DFT results

[r²SCAN] GdInN2 [R-3m]: average volume per atom = 14.0 A^3/atom
[PET-OMat-S+D3(BJ) (machine-learned potential)] BiInTe3 [C2/m]: average volume per atom = 32.1 A^3/atom
[MACE-MPA-0 (machine-learned potential)] BaCaTiNbO6 [P4mm]: average volume per atom = 13.2 A^3/atom
[PBEsol] LaOS [Cmce]: average volume per atom = 18.8 A^3/atom [lab value: volume 19.43 Å³/atom (diffraction)]
[SevenNet-0 (machine-learned potential)] GeO6Si2 [C2]: average volume per atom = 13.7 A^3/atom
[AM05] ordered Al0.5Ga0.5P [P-4m2]: average volume per atom = 20.6 A^3/atom
[PBE+D3] H3NO6Sr2 [P-62m]: average volume per atom = 11.3 A^3/atom [lab value: volume 11.20 Å³/atom (293 K, diffraction)]
[PET-OMat-S (machine-learned potential)] Nb3O8 [Cmmm]: average volume per atom = 12.7 A^3/atom
[MACE-MPA-0 (machine-learned potential)] ordered CdS0.6Se0.4 [R3m]: average volume per atom = 27.8 A^3/atom
[PET-OMat-S (machine-learned potential)] ordered AlSb0.75P0.25 [P-43m]: average volume per atom = 27.6 A^3/atom
[PBEsol] CdHgSSe [P3m1]: average volume per atom = 26.9 A^3/atom
[r²SCAN] RbNaF2 [P4/mmm]: average volume per atom = 18.5 A^3/atom
[r2SCAN+D3(BJ)] W4S3Se4Te [Cm]: average volume per atom = 20.3 A^3/atom
[r²SCAN] α-Al3Y: average volume per atom = 19.6 A^3/atom
[PBE] B2FeNi [Pmn21]: average volume per atom = 7.9 A^3/atom
[GFN1-xTB (tight binding)] Ge2Si9Sn [P31m]: average volume per atom = 23.0 A^3/atom
[RPBE] GeO16Si6Sn [C2]: average volume per atom = 15.2 A^3/atom
[GFN1-xTB (tight binding)] ordered GaP0.75As0.25 [Amm2]: average volume per atom = 22.8 A^3/atom
[PET-MAD-S 1.6 (machine-learned potential)] C2NTi2V [I4mm]: average volume per atom = 9.6 A^3/atom
[LDA] GeSSc2Te3 [Imm2]: average volume per atom = 25.4 A^3/atom
[PBEsol] CNNbTa [R-3m]: average volume per atom = 10.8 A^3/atom
[PBE] Al8NbNi4TaTi2 [Fmm2]: average volume per atom = 14.7 A^3/atom
[PBEsol] CoNiSi2 [P21]: average volume per atom = 10.8 A^3/atom
[rSCAN] Ba2O6TiZr [P4mm]: average volume per atom = 13.9 A^3/atom